DFT results

With an estimate of Ce³⁺'s light (r2SCAN+U ΔSCF and a learned potential's force constants, scaled to measurement), we obtain for Gd4Ga2O9 (space group P21/c) an estimated Ce³⁺ 5d→4f emission energy of 2.78 eV.
Calculations on Sr3AlO4F (space group I4/mcm) (site: Sr2) with an estimate of Ce³⁺'s light (PBEsol ΔSCF and a learned potential's force constants, scaled to measurement) yield an estimated Ce³⁺ 5d→4f emission energy of 3.13 eV.
With an estimate of Ce³⁺'s light (r2SCAN+U ΔSCF and a learned potential's force constants, scaled to measurement), we obtain for CaGdTh(PO4)3 (space group P1) an estimated Ce³⁺ 5d→4f emission energy of 3.69 eV.
With an estimate of Ce³⁺'s light (r2SCAN+U ΔSCF and a learned potential's force constants, scaled to measurement), we obtain for Sr3Al2P4 (space group C2/c) an estimated Ce³⁺ 5d→4f emission energy of 1.86 eV.
Calculations on LaAg(CO3)2 (space group Pmc21) with an estimate of Ce³⁺'s light (PBEsol ΔSCF and a learned potential's force constants, scaled to measurement) (remark: in a strongly distorted host) yield an estimated Ce³⁺ 5d→4f emission energy of 3.35 eV.
With an estimate of Ce³⁺'s light (r2SCAN+U ΔSCF and a learned potential's force constants, scaled to measurement), we obtain for Gd(OH)2Cl (space group P21/m) an estimated Ce³⁺ 5d→4f emission energy of 3.15 eV.
With an estimate of Ce³⁺'s light (PBEsol ΔSCF and a learned potential's force constants, scaled to measurement), we obtain for calcite LuBO3 (space group R-3c) an estimated Ce³⁺ 5d→4f emission energy of 3.61 eV.
With an estimate of Ce³⁺'s light (PBEsol ΔSCF and a learned potential's force constants, scaled to measurement), we obtain for Gd3Ga5O12 (space group Ia-3d) an estimated Ce³⁺ 5d→4f emission energy of 2.56 eV.
Calculations on Ca3Al2O6 (space group I4/mmm) with an estimate of Ce³⁺'s light (r2SCAN+U ΔSCF and a learned potential's force constants, scaled to measurement) yield an estimated Ce³⁺ 5d→4f emission energy of 1.51 eV.
With an estimate of Ce³⁺'s light (PBEsol ΔSCF and a learned potential's force constants, scaled to measurement), we obtain for CaGd4O7 (space group P-1) an estimated Ce³⁺ 5d→4f emission energy of 2.48 eV.
With an estimate of Ce³⁺'s light (r2SCAN+U ΔSCF and a learned potential's force constants, scaled to measurement), we obtain for LaLuO3 (space group Pnma) (site: Lu) an estimated Ce³⁺ 5d→4f emission energy of 2.12 eV.
With an estimate of Ce³⁺'s light (r2SCAN+U ΔSCF and a learned potential's force constants, scaled to measurement), we obtain for NaBa3TaO6 (space group R-3c) an estimated Ce³⁺ 5d→4f emission energy of 2.72 eV.
Calculations on BaLaGaO4 (space group P212121) with an estimate of Ce³⁺'s light (r2SCAN+U ΔSCF and a learned potential's force constants, scaled to measurement) yield an estimated Ce³⁺ 5d→4f emission energy of 2.87 eV.
Calculations on Sr3Al2O6 (space group R-3) with an estimate of Ce³⁺'s light (PBEsol ΔSCF and a learned potential's force constants, scaled to measurement) yield an estimated Ce³⁺ 5d→4f emission energy of 2.77 eV.
With an estimate of Ce³⁺'s light (r2SCAN+U ΔSCF and a learned potential's force constants, scaled to measurement), we obtain for GdBrF2 (space group P21/m) an estimated Ce³⁺ 5d→4f emission energy of 4.18 eV.
Calculations on La3Zn3Ge2SbO14 (space group P321) with an estimate of Ce³⁺'s light (r2SCAN+U ΔSCF and a learned potential's force constants, scaled to measurement) yield an estimated Ce³⁺ 5d→4f emission energy of 2.89 eV.